Benchmark for Li15Si4 (I-43d)

Lattice constant a: measured: 10.685 Å; 10.632 Å (123 K, diffraction); 10.731 Å (295 K, synchrotron powder XRD at ambient pressure) | calculated: PBEsol 10.52 Å
Density: measured: 1.179 g/cm³ | calculated: r2SCAN 1.2 g/cm³